Computed values

| Crystal | Symmetry | Case | measured | Method | Remark | Result |
|---|---|---|---|---|---|---|
| MoAs | #194 | - | - | SCAN | - | average DOS within approximately ±0.4 eV of the Fermi level 0.419 states/eV per atom |
| BiPd | P63/mmc | Sb substituting for Bi, 6.25% Sb | - | vdW-DF-cx | - | average DOS within approximately ±0.4 eV of the Fermi level 0.484 states/eV per atom |
| Ti2CrN3 | Immm | Bi substituting for Ti, 25% Bi | - | SCAN | doubtful | average DOS within approximately ±0.4 eV of the Fermi level 0.359 states/eV per atom; spin polarization near the Fermi level -25.62 %; M_tot per cell 3.636 Bohr magnetons; maximum spin magnetic moment on a single atom 2.611 Bohr magnetons |
| AuCu₃Sn₄ | #10 | In-for-Sn substitution (In_Sn) (next to 2 Au and 4 Cu), 1 in every 16 substituted | - | DFT (PBE) | - | average DOS within approximately ±0.4 eV of the Fermi level 0.360 states/eV per atom |
| ZrTa₄C₅ | #12 | neutral vacant Ta site (Va_Ta) (site 1 of 2), cell size N_atoms = 30 | - | r2SCAN meta-GGA | - | average DOS within approximately ±0.4 eV of the Fermi level 0.238 states/eV per atom |
| body-centered tetragonal Sn | #139 | - | - | revPBE | - | average DOS within approximately ±0.4 eV of the Fermi level 0.561 states/eV per atom; elastic tensor component C11 50.69 GPa; elastic tensor component C12 38.40 GPa; elastic tensor component C13 41.63 GPa; elastic tensor component C33 34.52 GPa; elastic tensor component C44 10.31 GPa |
| Zr₃PtS₄Te₄ | #6 | - | - | r2SCAN+rVV10 | - | average DOS within approximately ±0.4 eV of the Fermi level 0.174 states/eV per atom |
| HfZrWMo₃ | #160 | Ta-for-Mo substitution (Ta_Mo), 1 in every 12 substituted | - | DFT (PBEsol) | - | average DOS within approximately ±0.4 eV of the Fermi level 0.573 states/eV per atom |
| HgGeO₃ | #155 | - | - | rSCAN | - | average DOS within approximately ±0.4 eV of the Fermi level 0.022 states/eV per atom |
| zinc-blende SnGe | - | Al-for-Sn substitution (Al_Sn), 1 in every 16 substituted | - | DFT (PBEsol) | doubtful | average DOS within approximately ±0.4 eV of the Fermi level 0.120 states/eV per atom |
| Be₅Au | #216 | - | - | r2SCAN+D3(BJ) | - | average DOS within approximately ±0.4 eV of the Fermi level 0.140 states/eV per atom |
| BaSr₃Cu₂O₆ | #5 | Li-for-Cu substitution (Li_Cu) (site 1 of 2), x_Li = 25% | - | DFT (PBEsol) | - | average DOS within approximately ±0.4 eV of the Fermi level 0.131 states/eV per atom |
| hexagonal ReB₂ | #194 | Se-for-B substitution (Se_B), 1 in every 16 substituted | - | DFT (PBEsol) | - | average DOS within approximately ±0.4 eV of the Fermi level 0.158 states/eV per atom |
| Y3Ti3Al2C2 | P4mm | neutral Ti interstitial, 30-atom cell | - | vdW-DF | - | average DOS within approximately ±0.4 eV of the Fermi level 0.782 states/eV per atom |
| CsKNO₈I | #119 | - | - | DFT-LDA | doubtful: the average over energy may be far from the value at the Fermi level itself, and can even change the other way | average DOS within approximately ±0.4 eV of the Fermi level 0.626 states/eV per atom |
| L10 NiFe | P4/mmm | - | NiFe (alloy, Fm-3m): ordered moment = 2.6 μB (for Fe, neutron diffuse scattering) | DFT-LDA | - | average DOS within approximately ±0.4 eV of the Fermi level 0.729 states/eV per atom; spin polarization near the Fermi level -35.30 %; maximum spin magnetic moment on a single atom 2.648 Bohr magnetons |
| Pt4Ni2CuAgAl8 | Imm2 | - | - | DFT (PBE) | - | average DOS within approximately ±0.4 eV of the Fermi level 0.294 states/eV per atom; alloy formation enthalpy from the Amm2 parent compounds Pt₂NiCuAl₄ and Pt₂NiAgAl₄ 6.510 meV/atom |
| Hf3ZrN4 | Cm | - | - | vdW-DF-cx | - | average DOS within approximately ±0.4 eV of the Fermi level 0.255 states/eV per atom |
| Pt₃Fe | #123 | Au-for-Pt substitution (Au_Pt) (site 1 of 2), 1 in every 24 substituted | - | r2SCAN meta-GGA | - | average DOS within approximately ±0.4 eV of the Fermi level 0.710 states/eV per atom; M_tot per cell 0.000 Bohr magnetons; maximum spin magnetic moment on a single atom 3.631 Bohr magnetons |
| Ti3Co3GeSi2 | P-62m | - | - | DFT (PBEsol) | - | average DOS within approximately ±0.4 eV of the Fermi level 0.722 states/eV per atom |